Computed values

| Compound | Space group | Case | Functional | Remark | Result | experimental value |
|---|---|---|---|---|---|---|
| Bi1 Nb1 O6 Ti1 | P1, #1 | - | G0W0 from r²SCAN | - | complexity factor of the electrons by G0W0 1; electron mass by G0W0, in the lightest direction 0.75 mₑ; electron mass by G0W0, in the heaviest direction 2.00 mₑ; assured complexity factor of the electrons by G0W0 1; assured density-of-states mass of the electrons by G0W0 1.28 mₑ | - |
| Ba1 Sb8(100) surface | P-1, #2 | - | DFT-r2SCAN | - | surface energy 0.35 J/m2 | - |
| Co4 Sm1 Y1(111) surface | F-43m, #216 | - | DFT-r2SCAN | - | surface energy 1.27 J/m2 | - |
| S2 Sc3 Se2(31-1) surface | C2/m, #12 | - | r²SCAN+rVV10 | - | work function 3.83 eV | - |
| GeSiSe3 | C2/m | - | DFT-r2SCAN | - | electronic permittivity by r2SCAN 7.35 | - |
| Mg1 O4 V2 | I41/a, #88 | - | Boltzmann equation in r²SCAN+U | - | share of the lattice thermal conductivity that is tunnelling between modes at 300 K by the Boltzmann equation in r2SCAN+U 1.17 %; mean width of the phonons, as a share of their frequency, in r2SCAN+U at 300 K 0.7 % | - |
| Cu3 Ga2 Li3 | R3m, #160 | - | phonons alone in r²SCAN, at 300 K | - | mean free path of electrons at 300 K in r2SCAN 11.5 nm | - |
| hexagonal Pd2Ge | P-62m, #189 | - | r²SCAN, from the Fermi surface | - | mean plasma frequency 4.78 eV | - |
| Cd1 Mg2 Te3(010) surface | Cc, #9 | - | DFT-r2SCAN | - | ionization energy 5.99 eV | - |
| Mg1 Se4 Zn3 | I-42m, #121 | - | HSE06 with spin-orbit coupling where it matters, averaged at 300 K, over all directions | - | mean hole mass in HSE06 0.78 mₑ | - |
| In4 Se4 Sn1 | Pa-3, #205 | - | DFT-r2SCAN | - | calculated band gap 1.31 eV | band gap 1.6 eV (powder, diffuse reflectance UV-visible spectroscopy) |
| Ba3 Lu2 O6 | I4/mmm, #139 | - | r²SCANh | - | volume 17.9 Å³/atom | - |
| Nb2 Pd1 | Fmmm, #69 | - | DFT-r2SCAN | - | calculated band gap 0.00 eV | - |
| Sr3FeTiO7 | I4mm | - | r²SCAN+U | - | bulk modulus 146 GPa | - |
| Bi4 Ca1 Mg5 | P-3m1, #164 | - | r²SCAN+rVV10 | - | volume 28.6 Å³/atom | - |
| In1 La3 Te2 | C2/m, #12 | - | DFT-r2SCAN | - | volume 35.0 Å³/atom | - |
| barium perchlorate (Ba(ClO4)2) | Fddd, #70 | - | DFT-r2SCAN | - | net magnetic moment 0.00 μB/atom | - |
| Ag2 Be1 Si1 Te4 | I-4, #82 | - | r²SCAN+rVV10 | - | calculated band gap 1.25 eV | - |
| Al1 B4 Fe2 V1(112) surface | Pmmm, #47 | - | DFT-r2SCAN | - | work function 4.65 eV | - |
| Os2Ge3 | Pbcn | temperature: 300 | DFT-PBEsol | - | lattice thermal conductivity along c at 300 K by the Boltzmann equation in PBEsol 4.54 W/(m K) | - |
| As1 Sb2 Se2(20-1) surface | C2/m, #12 | - | r²SCAN+D4 | - | surface energy 0.23 J/m2 | - |
| Ca2 Pd3 | Immm, #71 | - | r²SCAN with the coupling to phonons | - | Sommerfeld coefficient γ in r2SCAN, with any correction for spin-orbit coupling 4.06 mJ/(mol K²) | - |
| Bi2 Mg1 Te4 | R-3m, #166 | - | rev-vdW-DF2 | - | density 6.94 g/cm³; energy above competing phases 6 meV/atom | - |
| As1 S1 Sc1 | Pnma, #62 | temperature: 300 | Boltzmann equation in the hybrid HSE06 | - | mean width of the phonons, as a share of their frequency, at 300 K by the Boltzmann equation in HSE06 0.90 %; share of the lattice thermal conductivity that is tunnelling between modes at 300 K by the Boltzmann equation in HSE06 2.20 % | - |
| Bi4 Cu1 Pr2 | P-4m2, #115 | - | r²SCAN+rVV10 | 4f levels left out | calculated band gap 0.00 eV | - |
| Au1 Li1 Sb1 | F-43m, #216 | - | DFT-r2SCAN | - | volume 21.6 Å³/atom | - |
| Cr1 O6 Y3 | R-3, #148 | - | DFT-r2SCAN | - | density 5.13 g/cm³; energy above competing phases 33 meV/atom; cohesive energy 6.80 eV/atom | - |
| In3GaSb4 | P-43m | - | r²SCAN with spin-orbit coupling | - | inversion energy by r2SCAN (negative if inverted) -0.10 eV | - |
| tetragonal Rb2KScF6 | - | - | DFT-HSE06 | - | birefringence at 193 nm on HSE06's bands 0.002; refractive index at 193 nm on HSE06's bands 1.50 | - |
| Tl3FeCl5 | I4/mcm | - | r²SCAN with the gap of HSE06, with independent particles | - | film's extinction coefficient k at 365 nm 0.00; film's refractive index n at 365 nm 1.99 | - |
| Ir3 Zn1 | P63/mmc, #194 | spin-orbit: if heavy | the bands' velocities (r²SCAN, with PBEsol's spin-orbit correction) | - | plasma energy in r2SCAN 2.60 eV | - |
| Mg4 Se5 Zn1 | R3m, #160 | - | evGW0 from r²SCAN | - | least direct gap by evGW0 3.83 eV | - |